Computed values

At the r2SCAN level, In$_2$Al$_4$PSb$_5$ (Cm, no. 8) shows a volume of 29.7 Å³/atom.

At the PET-OMat-S+D3(BJ) (machine-learned potential) level, Cu3VSSe3 (R3m) shows a volume of 20.0 Å³/atom.

At the r2SCAN+SOC level, Na$_2$TcFCl$_5$ (I4mm, no. 107) shows a volume of 22.6 Å³/atom.

At the r2SCAN level, AgSbTe$_2$ (Amm2, no. 38) shows a volume of 28.0 Å³/atom. Experimentally, AgSbTe2 (P4/mmm) has a volume of 27.91 Å³/atom (293 K, diffraction).

According to N12, FeTi2Te4 (C2/m) has a volume of 20.4 Å³/atom.

At the PBEsol level, LiBSe$_2$ (I$\bar{4}$2d, no. 122) (-1% [001] uniaxial strain) shows a volume of 17.4 Å³/atom.

At the r2SCAN+rVV10 level, MnRuBr$_6$ (C2/m, no. 12) (-1.6% equibiaxial strain in (010)) shows a volume of 26.6 Å³/atom.

At the BEEF-vdW level, ordered SrZn$_{1.5}$Cd$_{2.5}$ (P$\bar{4}$m2, no. 115) shows a volume of 26.2 Å³/atom.

At the PBEsol level, InGa$_6$N$_4$As$_3$ (R3m, no. 160) (-1% equibiaxial strain in (0001)) shows a volume of 16.2 Å³/atom.

According to GAM, Al$_6$N$_2$P$_3$As (P3m1, no. 156) (P = 8 GPa) has a volume of 16.2 Å³/atom.

According to HSE06, MgCd$_3$SSe$_3$ (P3m1, no. 156) (-4.5% equibiaxial strain in (0001)) has a volume of 26.0 Å³/atom.

According to PBEsol, Mg$_4$Sn$_3$ (Immm, no. 71) (P = 2 GPa) has a volume of 22.2 Å³/atom.

According to r2SCAN+rVV10, Nb$_9$AsO$_{25}$ (P4/n, no. 85) (+1.5% [110] uniaxial strain) has a volume of 13.5 Å³/atom.

At the PBEsol level, In$_2$MnSn$_2$S$_6$ (C2/m, no. 12) shows a volume of 22.0 Å³/atom.

At the mBEEF level, Cs$_6$OSe$_2$ (P$\bar{3}$m1, no. 164) (P = 1 GPa) shows a volume of 38.5 Å³/atom.

At the HSE06 level, Ti$_6$O (P$\bar{3}$1m, no. 162) (-3.6% equibiaxial strain in (11$\bar{2}$0)) shows a volume of 14.4 Å³/atom. As measured, unstrained Ti6O (P-31m) has a volume of 15.43 Å³/atom (diffraction).

According to r2SCAN-L, In$_2$AlSb$_3$ (I4/mmm, no. 139) has a volume of 26.8 Å³/atom.

According to PBEsol, Rh4AuMg3 (I41/amd) has a volume of 14.8 Å³/atom.

At the PBEsol level, Sc$_2$Te$_3$ (Fddd, no. 70) shows a volume of 28.6 Å³/atom. In experiments on it, the volume is 29.41 Å³/atom (298 K, diffraction).

According to HSE06, Zr3AlO (Cmcm) has a volume of 17.1 Å³/atom.

At the HSE06+D3 level, C$_6$H$_{14}$O$_5$ (C2, no. 5) (P = 3 GPa) shows a volume of 6.7 Å³/atom.

According to HSEsol, LaLuSi$_2$ (Amm2, no. 38) has a volume of 22.5 Å³/atom.

According to r2SCAN, 5H-BaVO$_3$ has a volume of 12.6 Å³/atom.

At the PBEsol level, MgFe$_2$TaO$_6$ (R3, no. 146) (remark: not the ground state) shows a volume of 10.7 Å³/atom.

At the r2SCAN level, Mg3Y4Ag (P4/mmm) (-1.5% biaxial strain in the (110) plane) shows a volume of 26.0 Å³/atom.

According to rVV10, USbSe (P4/nmm, no. 129) has a volume of 26.5 Å³/atom. As measured, it has a volume of 25.20 Å³/atom (diffraction).

At the rev-vdW-DF2 level, H4MnO2F2 (C2/m) shows a volume of 9.0 Å³/atom.

According to HSE06, CsCuGeF$_6$ (P312, no. 149) has a volume of 18.9 Å³/atom.

According to HSE06, Cu$_3$NS$_4$ (I$\bar{4}$2m, no. 121) has a volume of 15.7 Å³/atom.

At the PBEsol level, RuFe2ZnC (P4/mmm) shows a volume of 11.2 Å³/atom.

At the EAM (force field) level, Ni10CuPd (P-6m2) shows a volume of 11.5 Å³/atom.

At the r2SCAN+SOC level, BaRh3Sn2 (P6/mmm) (-1% biaxial strain in the (11-20) plane) shows a volume of 20.9 Å³/atom.